Calculated properties

| Formula | Symmetry | System | Functional | Remark | Cell volume per atom [A^3/atom] | experimental value |
|---|---|---|---|---|---|---|
| orthorhombic HTa | Cccm | - | LDA | - | 9.8 | - |
| tetragonal Sc2Ta3Zn | P4/mmm | - | vdW-DF3-opt2 | - | 18.3 | - |
| alpha-O3W | P4/nmm | - | rev-vdW-DF2 | - | 13.9 | volume 13.83 Å³/atom (diffraction) |
| K2Na2OSe | P4mm | +1.6% biaxial strain in the (100) plane | LDA | - | 21.2 | - |
| tetragonal AuCa2CuN | P4/mmm | - | r²SCAN+rVV10 | - | 18.1 | - |
| cubic AuMgPdZr | F-43m | - | WC | - | 17.8 | - |
| tetragonal As2AuIn3Te2 | P-4m2 | - | LDA | - | 30.1 | - |
| rhombohedral perovskite KNbO3 | - | +4.5% uniaxial strain along [11-20] | PET-MAD-S 1.6 (machine-learned potential) | - | 13.5 | unstrained KNbO3 (P4mm): volume 12.98 Å³/atom (diffraction) |
| NaCl-type SeSn | - | - | LDA | - | 25.5 | volume 27.27 Å³/atom (diffraction) |
| orthorhombic HfLaNi2 | Amm2 | - | HSE06 | - | 19.1 | - |
| trigonal HgS2Sn | P3m1 | - | r²SCAN+SOC | doubtful: it relaxed to a cell whose proportions differ from the given one's by over 8% | 27.9 | - |
| Heusler Co2MnTi | Fm-3m | - | r2SCAN | doubtful | 12.5 | - |
| orthorhombic Au2KPSe4 | I222 | at 6 GPa | PBEsol | - | 22.3 | - |
| rhombohedral AgLiSe6Ta2 | R3 | - | PBEsol | - | 21.8 | - |
| cubic Nb3Sb | Pm-3n | +2.4% biaxial strain in the (110) plane | vdW-DF3-opt2 | - | 18.7 | unstrained Nb3Sb (Pm-3n): volume 18.19 Å³/atom (diffraction) |
| rhombohedral S8Sn3Zr | R-3m | - | PET-MAD-S 1.6 (machine-learned potential) | - | 23.8 | - |
| TaNb5S6 | P-31m | - | TM | - | 15.3 | - |
| trigonal B6P5Sb | P31m | - | PET-OMat-S+D3(BJ) (machine-learned potential) | - | 12.3 | - |
| trigonal C2SiTi | P3m1 | at 9 GPa | r2SCAN | - | 11.1 | - |
| cubic GeO8SnZn4 | F-43m | - | r²SCAN+rVV10 | - | 10.8 | - |
| Sr2CrO2Cl2 | I4/mmm | - | r²SCAN+rVV10 | not the ground state | 17.9 | - |
| tetragonal Au4V | I4/mmm | - | PBEsol | - | 16.2 | - |
| CrB-type BNb | - | - | rSCAN | - | 11.5 | volume 11.39 Å³/atom (diffraction) |
| rhombohedral Al2Ga3P2Sb3 | R3m | +0.5% biaxial strain in the (0001) plane | HSE06 | - | 25.6 | - |
| cubic C | Fd-3m | -1.2% uniaxial strain along [111] | SCC-DFTB (tight binding) | - | 5.6 | unstrained C (Fd-3m): volume 5.67 Å³/atom (293 K, diffraction) |
| L12 TiNi3 | Pm-3m | - | BEEF-vdW | - | 11.9 | TiNi3 (P63/mmc): volume 11.67 Å³/atom (diffraction) |
| Rb3Na2I5 | Immm | - | SevenNet-l3i5+D3(BJ) (machine-learned potential) | - | 40.2 | - |
| InAl2P3 | I-4m2 | -1% biaxial strain in the (001) plane | MS-B86bl | - | 22.2 | - |
| rhombohedral CS14 | R-3m | at 3 GPa | SevenNet-0+D3(BJ) (machine-learned potential) | - | 21.6 | CS14 (R-3m) at ambient pressure: volume 25.30 Å³/atom (diffraction) |
| orthorhombic As3Ga3InN | Amm2 | - | PBEsol | - | 20.8 | - |
| orthorhombic NbPt | Amm2 | - | PBEsol | - | 16.1 | - |
| RuPt | P4/nmm | - | LDA | - | 13.8 | - |